Calculated properties

r2SCAN meta-GGA predicts that orthorhombic LiNiSi2 in Cmcm has a volume per atom of 13 Å³/atom.
the Wannier-Mott model (on r2SCAN's masses and permittivity) gives tetragonal KCaBi in P4/nmm a calculated exciton binding energy included in the optical gap of 0.06 eV.
r2SCAN+rVV10 predicts that cubic perovskite PbMoO3 has a formation enthalpy of -1.8 eV atom⁻¹.
HSE06+D3 predicts that trigonal TiGeBr6 in P31m has a calculated bandgap energy of 1.9 eV.
r2SCAN+D4 gives triclinic AuTeBr7 in P-1 a magnetic moment per atom of 0.0 Bohr magnetons per atom.
r2SCAN+rVV10 predicts that cubic cesium tetraiodocadmate in Fd-3m has a density ρ of 3.94 g/cm³, an E_compound − E_competing phases of 102 meV per atom and an atomisation energy per atom of 2.49 eV atom⁻¹.
r2SCAN meta-GGA predicts that tetragonal NaMnZnAs2 in I-4m2 has a magnetic moment per atom of 0.8 Bohr magnetons per atom.
r2SCAN meta-GGA gives cotunnite-type CaH2 in Pnma a volume per atom of 12 Å³/atom. In experiments on CaH2 (Pnma), the volume is 12.23 Å³/atom (293 K, diffraction).
DFT (PBE) gives hexagonal iron monoantimonide in P6_3/mmc a formation enthalpy of 0.0 eV atom⁻¹. As measured, it has a formation enthalpy of -10 kJ/mol, or -0.052 eV/atom.
QSGW gives tetragonal BiOI in P4/nmm a calculated bandgap energy of 3.0 eV. In the lab, it shows a band gap of 1.8 eV (PbFCl type, approximate).
r2SCAN meta-GGA gives monoclinic MgMnO(PO4) in C2/c a formation enthalpy of -2.5 eV atom⁻¹.
r2SCAN meta-GGA predicts that tetragonal LiLaIrIn4 in P4/mmm has a magnetic moment per atom of 0.0 Bohr magnetons per atom.